DFT results

We ran HSE06 on intermetallic Pt₃RhCu₂Al₆ (I4mm, tetragonal) (biaxial ε_∥ = +1%, (001) plane) and found that its DOS near E_F (about ±0.4 eV) is 0.277 states/eV per atom, its energy relative to the unstrained structure is 1.741 meV atom⁻¹ and its mean in-plane stress (negative in compression) is 2.106 GPa.
When Cd₄SSe₂Te (R3m, rhombohedral) (biaxial ε_∥ = -1%, (101̄0) plane) is calculated with HISS, the calculated energy band gap is 1.2 eV.
When B3 BeTe is calculated with PET-OMat-S (machine-learned potential), the enthalpy of formation is -0.4 eV atom⁻¹.
When intermetallic BaLa₂Hg₃ (P4/mmm, tetragonal) is calculated with HSE06, the K_0 is 41 GPa.
We ran PET-OMAD-S (machine-learned potential) on GeSi5C6 (Pmm2) and found that its Θ_D (elastic) is 998.0 K.
When MnPb₂TeO₆ (Fm3̄m, cubic) is calculated with PBEsol+DMFT (remark: not the ground state), the largest paramagnetic-state d-shell local moment at long times is 4.778 μB and the instantaneous d-shell moment (maximum over sites) is 4.801 μB.
When MnP-type NiSi is calculated with r²SCAN, the unit-cell parameter a is 5.121 angstrom, the lattice parameter b is 3.343 angstrom, the c is 5.558 angstrom, the mass density is 6.056 g cm⁻³, the average nearest-neighbor distance is 2.263 angstrom and the shortest Si–X distance (X in the first shell) is 2.263 angstrom. Measurements on it find a = 5.15, b = 3.35, c = 5.6 Å (powder, X-ray diffraction, on the paper's own axes) and a density of 5.927 g/cm³ (X-ray).
When the lithium antimonide Li₃Sb (Fm3̄m, cubic) is calculated with PET-MAD-S 1.6+D3(BJ) (machine-learned potential), the volume per atom is 17 Å³/atom. Measurements on it find a volume of 17.64 Å³/atom (diffraction).
When MoTiGeC₃ (P3m1, trigonal) (biaxial ε_∥ = -1.6%, (0001) plane) is calculated with HISS, the calculated energy band gap is 0.0 eV.
When the hafnium zirconium oxide HfZrO₄ (I4̄m2, tetragonal) (external pressure of 2.5 GPa) is calculated with PBEsol (remark: without LO-TO splitting), the maximum zone-center phonon frequency (no LO-TO splitting) is 651 cm^-1.
When the gallium aluminum nitride GaAl₃N₄ (Cm, monoclinic) (biaxial ε_∥ = -1.5%, (001) plane) is calculated with LMBJ, the calculated E_g (direct) is 4.844 eV. In experiments on Al0.75Ga0.25N (alloy, wurtzite, P63mc), the band gap is 5.25 eV (film, 300 K, deep-UV photoluminescence).
When the magnesium mercury oxide Mg₃HgO₄ (P3m1, trigonal) is calculated with PBEsol (remark: doubtful: the gap is so narrow that the bands may be inverted), the directionally averaged hole effective mass (harmonic mean) is 0.580 m0.
We ran r2SCAN+rVV10+SOC on MoV2C2 (R-3m) and found that its DOS near E_F (about ±0.2 eV) is 0.714 states/eV per atom.
When the lutetium chromium oxide Lu₂CrO₆ (I4̄2m, tetragonal) (under +1.5% shear between [110] and [001]) is calculated with PBEsol, the energy relative to the unstrained structure is 0.225 meV atom⁻¹ and the shear component of the stress tensor is 0.377 GPa.
When the lead rhenium oxide PbRe₂O₆ (P3̄1m, trigonal) is calculated with PBEsol, the net magnetic moment μ is 0.2 μB/atom.
When intermetallic MgZrZn (P4/nmm, tetragonal) is calculated with HISS, the DOS near E_F (about ±0.2 eV) is 0.450 states/eV per atom.
When the barium copper zinc oxide Ba₂CuZnO₄ (P4/mmm, tetragonal) is calculated with r²SCAN, the calculated energy band gap is 0.0 eV.
We ran WC on intermetallic TaNiCuAl (F4̄3m, cubic) and found that its lowest zone-center optical phonon frequency (negative if imaginary) is 143.6 cm^-1.
We ran PBEsol+DMFT on intermetallic HfNbCu (P4/nmm, tetragonal) and found that its largest paramagnetic-state d-shell local moment at long times is 0.120 μB, its instantaneous d-shell moment (maximum over sites) is 1.734 μB and its quasiparticle mass enhancement is 1.054.
When PdMn8 (I4/mmm) is calculated with PET-OMat-S (machine-learned potential), the lowest zone-center optical phonon frequency (negative if imaginary) is 90.83 cm^-1.
We ran PBEsol on the iron oxide Fe₂O₃ (R3̄c, rhombohedral) (remark: doubtful: two programs disagree under PBEsol) and found that its volume per atom is 8 Å³/atom. Measurements on it find a volume of 10.06 Å³/atom (diffraction).
We ran DD-r2SCANH on Be₄Se₃O (Amm2, orthorhombic) and found that its calculated energy band gap is 2.5 eV.
We ran PBEsol on Ca2MoCuN2 (Pmmm) (remark: doubtful: it relaxed to a cell whose proportions differ from the given one's by over 8%) and found that its K_0 is 100 GPa.
When BiSbIn₂O₆ (Pmn2₁, orthorhombic) (+2% uniaxial strain parallel to [001]) is calculated with r²SCAN, the ε(0) is 29.